Compound & Space group & System & Method & Remark & Result & measured \\
\hline
monoclinic Bi$_2$O$_2$Se & C2/c & (100) facet, 8.3 Å thick & HSE06 & - & calculated lowest direct band-gap energy E$_{dir}$ 2.525 eV & - \\
orthorhombic Bi$_2$S$_2$Se & Immm & (010) facet, 11.1 Å thick & LAK & - & calculated lowest direct band-gap energy E$_{dir}$ 1.595 eV & - \\
monoclinic Sn$_2$PtS$_4$Se$_2$ & Cm & freestanding sheet, 1-layer slab & r²SCAN-L & - & calculated lowest direct band-gap energy E$_{dir}$ 1.673 eV & - \\
cubic Rb$_2$AgRhCl$_6$ & Fm$\bar{3}$m & (110) facet, 14.0 Å thick & HSE06 & - & calculated lowest direct band-gap energy E$_{dir}$ 1.800 eV & - \\
monoclinic Hg$_2$Zn$_2$S$_3$Se & Cm & (010) facet, 10.0 Å thick & HSE06 & - & calculated lowest direct band-gap energy E$_{dir}$ 2.191 eV & - \\
tetragonal PbCdZn$_2$Se$_4$ & I$\bar{4}$ & (100) facet, 9.2 Å thick & HISS & - & calculated lowest direct band-gap energy E$_{dir}$ 3.184 eV & - \\
zinc-blende BePo & - & (110) facet, 12.3 Å thick & HISS+SOC & - & calculated lowest direct band-gap energy E$_{dir}$ 2.055 eV & - \\
orthorhombic AgIn$_2$SbTe$_2$ & Cmc2$_1$ & (100) facet, 13.7 Å thick & HSE06 & - & calculated lowest direct band-gap energy E$_{dir}$ 0.861 eV & - \\
tetragonal KAuC$_2$ & P4/mmm & (110) facet, 14.9 Å thick & HSE06 & - & calculated lowest direct band-gap energy E$_{dir}$ 2.835 eV & - \\
OsRuP4 & P2/m & - & HSE06 & - & calculated lowest direct band-gap energy E$_{dir}$ 1.819 eV; m$_h$* (harmonic average over directions) 0.339 m0 & - \\
monoclinic CaTlBr$_3$ & P2$_1$/m & freestanding sheet, 1-layer slab & TASK & - & calculated lowest direct band-gap energy E$_{dir}$ 5.625 eV & - \\
orthorhombic SrMgSn & Pnma & (100) facet, 16.2 Å thick & r2SCAN & doubtful: the gap is so narrow that the bands may be crossed or inverted & calculated lowest direct band-gap energy E$_{dir}$ 0.072 eV & - \\
rhombohedral Cd$_5$S$_2$Se$_3$ & R3m & (11$\bar{2}$0) facet, 6.3 Å thick & HSE06 & - & calculated lowest direct band-gap energy E$_{dir}$ 2.452 eV & - \\
monoclinic Ga$_2$Ge$_2$O$_7$ & C2/m & (010) facet, 4.3 Å thick & PBEsol & - & calculated lowest direct band-gap energy E$_{dir}$ 2.222 eV & - \\
trigonal KNaTeBr$_6$ & P312 & - & EV93 & - & calculated lowest direct band-gap energy E$_{dir}$ 2.749 eV & - \\
CsLiZrF6 & P312 & (11-20) surface, 5.5 Å film & PBEsol & - & calculated lowest direct band-gap energy E$_{dir}$ 7.077 eV & - \\
tetragonal Al$_2$GeTe & I$\bar{4}$2d & (110) facet, 14.8 Å thick & HSE06 & - & calculated lowest direct band-gap energy E$_{dir}$ 1.289 eV & - \\
monoclinic Bi$_2$Se$_3$ & P2$_1$/m & - & HSE06 & - & calculated lowest direct band-gap energy E$_{dir}$ 1.607 eV & Bi2Se3 (tetradymite, R-3m): band gap = 0.27 eV (298 K) \\
monoclinic Ga$_2$SeTe$_2$ & Cc & (010) facet, 14.0 Å thick & HSE06 & - & calculated lowest direct band-gap energy E$_{dir}$ 1.511 eV & bulk Ga2SeTe2 (defect zincblende with ordered vacancy planes, F-43m): band gap = 1.22 eV (optical transmission and reflectance) \\
monoclinic W$_2$SeTe$_3$ & P2/m & freestanding sheet, 4-layer & LDA & - & calculated lowest direct band-gap energy E$_{dir}$ 0.996 eV & - \\
tetragonal MgAg$_2$GeS$_4$ & I$\bar{4}$ & - & HSE06 & - & calculated lowest direct band-gap energy E$_{dir}$ 2.453 eV & - \\
monoclinic Na$_2$ThAg$_2$Se$_4$ & C2/m & - & r²SCAN+SOC & - & calculated lowest direct band-gap energy E$_{dir}$ 1.602 eV & - \\
rhombohedral Cd$_5$SSe$_3$Te & R3m & - & r2SCAN & - & calculated lowest direct band-gap energy E$_{dir}$ 0.400 eV & - \\
monoclinic W$_2$Mo$_3$S$_5$Se$_5$ & Cm & freestanding sheet, 1-layer slab & HSE06+D3(BJ) & - & calculated lowest direct band-gap energy E$_{dir}$ 2.034 eV & - \\